Pt2Ge3 (space group Pnma) was studied in OFR2, where its mean atomic volume equals 17.4 Å^3/atom.

Sc2Ta3Ge4 (space group P21/c) was studied in r2SCAN meta-GGA, where its mean atomic volume equals 17.5 Å^3/atom.

Within r²SCAN+rVV10, HgIn4Se3 (space group P1) (no spin) is found to have a mean atomic volume of 28.3 Å^3/atom.

Within r2SCAN meta-GGA, Zn36C (space group P-3m1) (no spin) is found to have a mean atomic volume of 14.4 Å^3/atom.

Within r²SCAN+rVV10, Gd2Te5 (space group Cmcm) is found to have a mean atomic volume of 29.8 Å^3/atom.

LiZn2V3O8 (space group C2/m) was studied in r²SCAN+rVV10, where its mean atomic volume equals 10.1 Å^3/atom.

Within r2SCAN meta-GGA, Nb36N35S (space group P-3m1) (spin polarisation off) is found to have a mean atomic volume of 10.8 Å^3/atom.

Zr15VO32 (space group P1) was studied in r²SCAN0, where its mean atomic volume equals 11.0 Å^3/atom.

GaSiTe (space group P-3m1) was studied in r2SCAN meta-GGA, where its mean atomic volume equals 29.5 Å^3/atom.

Within r2SCAN meta-GGA, AgP (space group F-43m) is found to have a mean atomic volume of 21.8 Å^3/atom.

Pt3SnBi5 (space group P2/m) was studied in r2SCAN meta-GGA, where its mean atomic volume equals 26.2 Å^3/atom.

B2 GdAu was studied in r2SCAN meta-GGA, where its mean atomic volume equals 23.7 Å^3/atom. As measured, GdAu (Pm-3m) has a volume of 23.35 Å³/atom (diffraction).

Within r2SCAN meta-GGA, UCoGa5 (space group P4/mmm) is found to have a mean atomic volume of 17.1 Å^3/atom. In the lab, it shows a volume of 17.24 Å³/atom (diffraction).

TiV7 (space group R-3m) was studied in DFT (PBEsol), where its mean atomic volume equals 13.3 Å^3/atom.

Ta16AlC8As7 (space group P-6m2) was studied in r2SCAN meta-GGA, where its mean atomic volume equals 14.2 Å^3/atom.

GeSe2 (space group Fdd2) was studied in r2SCAN meta-GGA, where its mean atomic volume equals 30.6 Å^3/atom.